We ran r2SCAN+rVV10, from the optical spectrum on NaBa2O (Cmme) and found that its plasma frequency of the conduction electrons is 2.41 eV.

When NbFeB (P-62m) is calculated with DFT (r2SCAN), the volume per atom is 11.1 Å³/atom. As measured, NbFeB (P-62m) has a volume of 11.22 Å³/atom (diffraction).

When ilmenite sodium antimonate (R-3) is calculated with Boltzmann equation in the hybrid HSE06, the relative coherence contribution to the lattice thermal conductivity at 300 K (BTE, HSE06) is 2.30 %, the lattice thermal conductivity anisotropy ratio κ_max/κ_min at 300 K (BTE, HSE06) is 3.93, the κ_L along the lowest-κ direction at 300 K (HSE06, BTE) is 3.13 W m⁻¹ K⁻¹, the mean ratio of phonon linewidth to phonon frequency at 300 K from the Boltzmann equation with HSE06 force constants is 1.48 % and the HSE06 lattice thermal conductivity κ_lat at 300 K, averaged over x, y and z is 9.24 W m⁻¹ K⁻¹.

We ran vdW-DF-cx on Hf2CuAl3 (R-3m) and found that its enthalpy of formation is -0.44 eV atom⁻¹.